Computed values

DFT (PBE) predicts that ordered Sn0.5Ge0.25Si0.25O2 in Pmmm, orthorhombic (biaxially strained by +2% in the (100) plane) has a mean atomic volume of 11 A^3/atom.

DFT (PBE) predicts that hexagonal close-packed Zn (external pressure of 15 GPa) has a mean atomic volume of 13 A^3/atom. Experiment gives Zn (P63/mmc) at ambient pressure a volume of 15.21 Å³/atom (diffraction).

DFT (PBE) predicts that La2NiLiSb4 in P-4m2, tetragonal (biaxially strained by +2% in the (100) plane) has a mean atomic volume of 26 A^3/atom.

PET-OMat-S (machine-learned potential) gives C40 VSi2 in P6422, hexagonal (biaxially strained by -1.5% in the (10-10) plane) a mean atomic volume of 13 A^3/atom. Measurements on unstrained VSi2 (P6422) find a volume of 12.82 Å³/atom (diffraction).

DFT (PBEsol) gives LiF in Pm-3m, cubic (external pressure of 6 GPa) a mean atomic volume of 7 A^3/atom. Measurements on LiF (Fm-3m) at ambient pressure find a volume of 8.17 Å³/atom (diffraction).

EAM (force field) gives CoFe in R-3m, rhombohedral a mean atomic volume of 11 A^3/atom. In experiments on CoFe (Pm-3m), the volume is 11.66 Å³/atom (diffraction).

DFT (r2SCAN) predicts that Sn4PbGeTe6 in C2/m, monoclinic has a mean atomic volume of 32 A^3/atom.

DFT (PBEsol) gives ordered Mg0.25Cd0.75O in Amm2, orthorhombic a mean atomic volume of 16 A^3/atom.

PBE+U predicts that LiNiTiO4 in C2/c, monoclinic has a mean atomic volume of 10 A^3/atom.

PET-MAD-S 1.6 (machine-learned potential) gives CoNi3Si8 in Cmmm, orthorhombic a mean atomic volume of 13 A^3/atom.

DFT-LDA predicts that Cu2ZnSnSe4 in I-42m, tetragonal has a mean atomic volume of 23 A^3/atom. In experiments on it, the volume is 22.93 Å³/atom (diffraction).

PET-OMat-S (machine-learned potential) predicts that HfSnS4 in Cmmm, orthorhombic (biaxially strained by -1% in the (001) plane) has a mean atomic volume of 23 A^3/atom.

DFT (PBEsol) predicts that Na5LiSe6 in P-62m, hexagonal has a mean atomic volume of 24 A^3/atom.

EAM (force field) predicts that Fe2Co2PtNi3 in Pmm2, orthorhombic (under uniaxial strain of -1.6% in the [100] direction) has a mean atomic volume of 11 A^3/atom.

rev-vdW-DF2 predicts that SbB2N3 in Cmcm (at 4 GPa) has a mean atomic volume of 11 A^3/atom.

MACE-MPA-0 (machine-learned potential) predicts that ordered In0.4Ga0.6P in R3m, rhombohedral has a mean atomic volume of 23 A^3/atom.

RPBE gives IrCu in R-3m, rhombohedral (C2/m starting geometry) a mean atomic volume of 14 A^3/atom.

MEAM (force field) gives PdNi3 in Cmmm, orthorhombic (under uniaxial strain of +0.5% in the [001] direction) a mean atomic volume of 12 A^3/atom.

MS2 predicts that ordered In0.5Al0.5Sb in P3m1, trigonal has a mean atomic volume of 32 A^3/atom.

MACE-MPA-0 (machine-learned potential) predicts that ordered Cs0.5Rb0.5MgCl3 in P-6m2, hexagonal (biaxially strained by -3% in the (0001) plane) has a mean atomic volume of 28 A^3/atom.

DFT-LDA predicts that CuAuSb in P4/nmm, tetragonal has a mean atomic volume of 19 A^3/atom.

rev-vdW-DF2 predicts that PtSTe in P-6m2, hexagonal has a mean atomic volume of 21 A^3/atom.

EAM (force field) gives B2 NiAl a mean atomic volume of 13 A^3/atom. When it is measured, the volume is 11.96 Å³/atom (diffraction).

DFT (PBEsol) predicts that wurtzite BeTe has a mean atomic volume of 22 A^3/atom.

PBE+D3(BJ) gives zinc-blende InSb in F-43m, cubic (under uniaxial strain of +1% in the [001] direction) a mean atomic volume of 35 A^3/atom. In the lab, unstrained InSb (F-43m) shows a volume of 33.98 Å³/atom (diffraction).

MACE-MPA-0 (machine-learned potential) gives Pb2SnTiO6 in Fm-3m, cubic a mean atomic volume of 13 A^3/atom.

rigid-ion Morse (force field) gives ordered Ba0.5Ca0.5TiO3 in Imm2, orthorhombic (biaxially strained by +2% in the (001) plane) (remark: doubtful) a mean atomic volume of 13 A^3/atom.

SevenNet-l3i5 (machine-learned potential) gives ZnSnO2 in Imma, orthorhombic a mean atomic volume of 19 A^3/atom.

DFT (r2SCAN) gives SnGe3S4 in C2/m a mean atomic volume of 21 A^3/atom.

DFT-LDA gives WMoO6 in I4/mmm (at 7.5 GPa) a mean atomic volume of 13 A^3/atom.

DFT-LDA gives α-WP2 (under uniaxial strain of -1.2% in the [001] direction) a mean atomic volume of 14 A^3/atom. When unstrained WP2 (C2/m) is measured, the volume is 14.60 Å³/atom (diffraction).

DFT (PBE) predicts that Li2AuIn in F-43m (at 5 GPa) has a mean atomic volume of 16 A^3/atom. Experiment gives Li2AuIn (F-43m) at ambient pressure a volume of 16.90 Å³/atom (diffraction).